We ran PBE on the H2N–Si–NH–Si(O)–F surface dimer under +0.5% strain and found that its ΔE(strain + steric) is 0.33 eV per dimer and its ionisation energy is 4.70 eV. When GeOF2 (#63) is calculated with r2SCAN+rVV10, the formation energy per atom is -2.30 eV atom⁻¹. When cubic CsCaCl3 is calculated with HSE06, the calculated electronic band gap is 6.86 eV. When the (013) surface of NiPtBi2 (#51) is calculated with learned potential, on a structure that it relaxed and DFT didn't, the MLIP adsorption energy E_ads of H at the MLIP-relaxed geometry is -0.33 eV, the MLIP adsorption energy E_ads of O at the MLIP-relaxed geometry is 0.55 eV and the adsorption energy of H relative to that of O from a machine-learned potential (structures relaxed with the same potential) is -0.88 eV. We ran r2SCAN on C15 SrIr2 and found that its site magnetic moment (max.) is 0.27 μ_B, its J_s is 0.10 T, its magnitude of the spin polarization at the Fermi level is 1 % and its energetic preference for ferromagnetism over the lowest-lying alternative ordering is 6 meV per magnetic atom. When RbAcMo2O8 (#12) is calculated with r2SCAN, the formation energy per atom is -2.60 eV atom⁻¹. When GaAs doped to 10^18.2 cm⁻³ with zinc, grown at 550 °C in 10^−1 bar of hydrogen with the anion chemical potential a fraction 0.4 of the way from the anion-poor to the anion-rich limit, and subsequently annealed at 475 °C is calculated with VASP (PBEsol with hybrid band edges) (remark: in holes, at the solubility limit), the doping limit in cm⁻³ (log10) is 19.11. Measurements on BaPt (P63/mmc) find a volume of 30.01 Å³/atom (293 K, diffraction). When BaPt (#221) is calculated with PBE, the average volume per atom is 28.5 Å^3/atom.